Calculated properties

As measured, ZnTe (P63mc) has a volume of 27.59 Å³/atom (diffraction). When wurtzite ZnTe is calculated with r²SCAN, the V/N is 28.6 Å³ per atom.